With DFT (PBEsol), we obtain for VScC2 (space group R-3m, No. 166) a N(E) within ~0.2 eV of EF of 0.223 states/eV per atom and a ⟨vF⟩ of 4.011 10⁵ m/s.
Calculations on Ru2MoTi (space group P4/mmm, No. 123) with DFT (PBEsol) yield a N(E) within ~0.2 eV of EF of 0.745 states/eV per atom, a ⟨vF⟩ of 4.398 10⁵ m/s, a Hill shear modulus of 111.4 GPa, a Young's modulus E in the Hill approximation of 293.5 GPa, a C11 of 449.5 GPa and a C12 of 148.2 GPa.
With DFT (PBE), we obtain for WNbS4 (space group Cm, No. 8) (on the lattice of NbWSe4) a N(E) within ~0.2 eV of EF of 0.398 states/eV per atom.
Calculations on NbZrN2 (space group P-6m2, No. 187) with DFT (PBEsol) yield a N(E) within ~0.2 eV of EF of 0.476 states/eV per atom and a ⟨vF⟩ of 5.468 10⁵ m/s.
With SCAN, we obtain for Zn3Au (space group R-3m, No. 166) a N(E) within ~0.2 eV of EF of 0.257 states/eV per atom.
Calculations on ZrCu2P2 (space group P-3m1, No. 164) (+1.2% uniaxial strain along [0001]) with DFT-LDA yield a N(E) within ~0.2 eV of EF of 0.145 states/eV per atom, a strain-induced change in total energy of 1.361 meV per atom and a uniaxial stress (+ tensile, − compressive) of 2.417 GPa.
As measured, SnMn3 (P63/mmc) has an ordered moment of 3 μB (for Mn, by neutron diffraction). Calculations on SnMn3 (space group P6_3/mmc, No. 194) (spins alternating (0001) planes) with DFT (PBEsol) yield a N(E) within ~0.2 eV of EF of 0.680 states/eV per atom, a max. atomic spin moment ms of 1.866 Bohr magnetons and an E − EFM (FM-initialized reference) of -41.22 meV per Mn atom.
Calculations on AlGaNP (space group Pmm2, No. 25) (-1% biaxial strain in the (010) plane) with DFT-LDA (remark: doubtful) yield a N(E) within ~0.2 eV of EF of 0.044 states/eV per atom.